Computed values

As measured, V (Im-3m) has a volume of 13.86 Å³/atom (diffraction). When vanadium metal (V) (space group Im-3m) is calculated with PBE, the volume per atom is 14 Å3/atom.

In the lab, CdTe (F-43m) shows a volume of 34.01 Å³/atom (diffraction). We ran LDA on wurtzite CdTe (space group P63mc) and found that its volume per atom is 33 Å3/atom.

Measurements on unstrained LiF (Fm-3m) find a volume of 8.17 Å³/atom (diffraction). When lithium fluoride (LiF) (+0.5% equibiaxial strain in (111)) is calculated with SCAN, the volume per atom is 8 Å3/atom.

We ran PET-OMat-S (machine-learned potential) on GeSi3 (space group P3m1) (+1.6% biaxial strain in the (0001) plane) and found that its volume per atom is 22 Å3/atom.

Experimentally, Mo3Si (Pm-3n) has a volume of 14.58 Å³/atom (diffraction). When Cr3Si-type trimolybdenum silicide is calculated with r2SCAN, the volume per atom is 15 Å3/atom.

When PbSiO4 (space group I41md) is calculated with r2SCAN, the volume per atom is 11 Å3/atom.

We ran PET-OMAD-S (machine-learned potential) on ZrNi2Al (space group Fm-3m) and found that its volume per atom is 14 Å3/atom.

Measurements on Li3Sb (P63/mmc) find a volume of 19.88 Å³/atom (diffraction). When hexagonal trilithium antimonide is calculated with PBEsol, the volume per atom is 19 Å3/atom.

As measured, LiIrIn2 (Fm-3m) has a volume of 16.88 Å³/atom (diffraction). When LiIrIn2 (space group Fm-3m) is calculated with rev-vdW-DF2, the volume per atom is 17 Å3/atom.

When CoAgAl3 (space group P3m1) is calculated with PBEsol, the volume per atom is 15 Å3/atom.

When AlBNAs (space group R3m) (under uniaxial strain of -1% in the [0001] direction) is calculated with SCAN, the volume per atom is 12 Å3/atom.

We ran PBEsol on InAl2NAs2 (space group I-4m2) (+1% biaxial strain in the (001) plane) and found that its volume per atom is 19 Å3/atom.

In the lab, unstrained YIn3 (Pm-3m) shows a volume of 24.33 Å³/atom (diffraction). We ran PET-OMat-S (machine-learned potential) on AuCu3-type YIn3 (space group Pm-3m) (+1% biaxial strain in the (001) plane) and found that its volume per atom is 26 Å3/atom.

As measured, PbSe (Fm-3m) at ambient pressure has a volume of 28.71 Å³/atom (diffraction). When rock-salt PbSe (space group Fm-3m) (at 2 GPa) is calculated with r2SCAN, the volume per atom is 28 Å3/atom.

When Cd (P63/mmc) at ambient pressure is measured, the volume is 21.59 Å³/atom (diffraction). When hcp Cd (space group P63/mmc) (at 4 GPa) is calculated with SevenNet-0 (machine-learned potential) (remark: doubtful: the cell's symmetry or starting geometry may have kept it from a lower structure), the volume per atom is 21 Å3/atom.

We ran SevenNet-l3i5 (machine-learned potential) on WGeTi (space group I4mm) and found that its volume per atom is 16 Å3/atom.

In the lab, ZnTe (F-43m) shows a volume of 28.08 Å³/atom (diffraction). We ran LDA on ZnTe (space group F-43m) and found that its volume per atom is 27 Å3/atom.

As measured, AlN (P63mc) at ambient pressure has a volume of 10.43 Å³/atom (diffraction). We ran PBEsol on aluminium nitride (AlN) (external pressure of 1.5 GPa) and found that its volume per atom is 10 Å3/atom.

We ran revPBE+D3(BJ) on InAl2P2As (space group P3m1) and found that its volume per atom is 22 Å3/atom.

We ran PBEsol on Sc2AlN3 (space group I4/mmm) and found that its volume per atom is 10 Å3/atom.

Experimentally, LiPtAl2 (Fm-3m) has a volume of 13.44 Å³/atom (diffraction). When LiPtAl2 (space group Fm-3m) is calculated with LDA, the volume per atom is 13 Å3/atom.

When ordered Ga0.5Al0.5Sb (space group P-4m2) is calculated with PBEsol, the volume per atom is 29 Å3/atom.

When zincblende aluminium phosphide (space group F-43m) is calculated with PW91, the volume per atom is 21 Å3/atom.

When chalcopyrite GaP0.5As0.5 (space group I-42d) is calculated with LDA, the volume per atom is 21 Å3/atom.